Computed values

* Pt<sub>2</sub>SSe [P-4m2, #115], under uniaxial strain of -3% in the [110] direction: r2SCAN (remark: without LO-TO splitting) top optical phonon 427 cm-1
* AuIn<sub>2</sub>Pd [P-3m1, #164], ε<sub>biax</sub> = +3% in the (0001) plane: HSE06 density of states within about 0.2 eV of the Fermi level 0.359 states/eV per atom, mean Fermi velocity 10.63 10⁵ m/s, energy relative to the unstrained cell 17.03 meV/atom, mean in-plane stress, positive in tension 4.106 GPa
* Se<sub>2</sub>SnTe<sub>2</sub>Zn<sub>3</sub> [Amm2, #38]: r2SCAN mean electron mass 0.32 m_e
* L21 GaNi<sub>2</sub>Ti: HSE06 computed band gap 0.0 eV
* Nb, ε<sub>biax</sub> = +1% in the (001) plane: SG4 volume 18 Å³/atom; vs lab value: unstrained Nb (Im-3m): volume = 18.56 Å³/atom (diffraction)
* Cd<sub>3</sub>MgSTe<sub>3</sub> [Amm2, #38]: PBEsol mean electron mass 0.08 m_e
* Ba<sub>2</sub>CaS<sub>6</sub>Ta [C2/m, #12]: r²SCAN+D3(BJ)-ATM computed band gap 0.0 eV
* SrPdO3 [Cmcm]: SevenNet-0+D3(BJ) (machine-learned potential) (remark: doubtful: it relaxed to a cell whose proportions differ from the given one's by over 8%) elastic Debye temperature 436.7 K